DFT results

| compound | space group | system | lab value | method | result |
|---|---|---|---|---|---|
| Y3VO6 | Cmc2_1 | - | - | HSE06 hybrid DFT | theoretical direct band gap 3.08 eV; bandgap calculated with spin–orbit coupling (SOC) 3.08 eV |
| Ba3Bi5(111) surface | Fdd2 | - | - | r2SCAN+rVV10 | E_surf 0.55 J/m2 |
| ordered InAs0.25P0.75 | I-42m | - | - | r2SCAN meta-GGA | E_f -0.38 eV per atom |
| BaS2 | C2/c | - | - | r2SCAN+rVV10 | compression modulus 40 GPa |
| Ti4SiN2 | Cmcm | - | - | r2SCAN meta-GGA | hyperbolic bandwidth 0.00 eV; CIELAB chroma C*ab 8; lightness L* 77; colour coordinate a* 1; CIE 1976 colour parameter b* 8; lowest of the three principal plasma energies 2.06 eV |
| NaY2F7 | R-3m | (10-11) surface | - | r2SCAN meta-GGA | E_surf 0.51 J/m2 |
| Ca2Cu2Ga | Immm | - | - | r2SCAN, with independent particles | film extinction coefficient at 193 nm 1.37; 193 nm refractive index (RI) of the film 0.99 |
| Cu4MnSe4 | P-43m | - | - | HSE06 hybrid DFT | theoretical electronic band gap 0.00 eV |
| Cs4IrO4 | C2/m | temperature: 300, mass of: Ir, mass: 40.0 | - | Boltzmann equation in the hybrid HSE06, with Ir's mass set to 40 | HSE06-BTE average phonon linewidth normalized by frequency at room temperature with mass substitution on one element 7.09 %; relative coherence contribution to the lattice thermal conductivity at room temperature (BTE, HSE06, mass of one element modified) 20.16 %; Γ_4ph/Γ_total of heat-carrying modes (300 K, BTE, HSE06, modified mass for one element) 18.4 %; MFP above which phonons carry half of the heat at room temperature (HSE06 Boltzmann transport, mass of one element altered) 9.8 nm |
| monoclinic ZrO2 | P21/c | - | band gap 5.3 eV | HSE06 hybrid DFT | theoretical electronic band gap 5.29 eV |
| AcAlO3 | Pm-3m | - | - | HSE06 hybrid DFT | theoretical direct band gap 5.60 eV; density 8.79 g/cc; formation energy with respect to competing phases -96 meV per atom |
| Dy2Pd2Ga | C2/c | - | - | isotropic Eliashberg theory in r2SCAN | r2SCAN-based critical temperature within the isotropic Migdal–Eliashberg formalism 0.6 K |
| Sr3Fe2O5 | Immm | - | ordered moment 2.76 μB (for Fe, 1.4 K, neutron powder diffraction) | r2SCAN+U | maximum on-site magnetic moment 3.37 Bohr magnetons; Js 0.00 T; min(E_non-FM) − EFM -105 meV per magnetic atom |
| Ga3O3(PO4) | R3m | (01-11) slab | - | r2SCAN meta-GGA | E_surf 1.47 J/m2 |
| AgMg2AlS4 | I-42m | - | - | Boltzmann equation in r2SCAN | direction-averaged lattice contribution to the thermal conductivity at room temperature from Boltzmann transport theory at the r2SCAN level 3.68 W m-1 K-1; lattice contribution to the thermal conductivity along the least conducting axis at room temperature, calculated by solving the BTE with the r²SCAN functional 3.61 W m-1 K-1; κph anisotropy ratio (max/min, 300 K, r2SCAN-BTE) 1.06; mean relative phonon linewidth at room temperature (BTE, r2SCAN) 2.15 %; Wigner coherence term as a fraction of the total lattice thermal conductivity at room temperature (r2SCAN, Boltzmann transport) 4.62 % |
| ScHfSn | P6_3/mmc | - | - | DFT (PBEsol) | ω_log 12.6 meV; λL (clean limit) 63 nm; clean-limit coherence length 79 nm; Fermi-surface variation of the superconducting energy gap Δ 39 %; λ⟨ω²⟩ 159 meV² |